DFT results

With PBE+U, we obtain for BaCo2B2O6 [I4/mcm] a volume of 14.4 Å³/atom.

With TPSS, we obtain for Ge5Se2Te3 [R-3m] (at 1.5 GPa) a volume of 24.5 Å³/atom.

Calculations on orthorhombic perovskite barium metaplumbate with PET-OMat-S (machine-learned potential) yield a volume of 16.5 Å³/atom. Measurements on it find a volume of 15.44 Å³/atom (diffraction).

With r²SCAN, we obtain for BSb [F-43m] a volume of 18.1 Å³/atom.

With PET-OMat-S (machine-learned potential), we obtain for MgCd3Te4 [Cm] a volume of 35.9 Å³/atom.

With GGA-PBEsol, we obtain for HfGe3Si2N8 [C2] a volume of 11.1 Å³/atom.

With LAK, we obtain for ferroelectric lithium tantalate [R3c] a volume of 10.7 Å³/atom. As measured, it has a volume of 10.57 Å³/atom (293 K, diffraction).

With SevenNet-l3i5 (machine-learned potential), we obtain for NaLiTaNbO6 [C2] (biaxial ε∥ = +2%, (100) plane) a volume of 14.0 Å³/atom.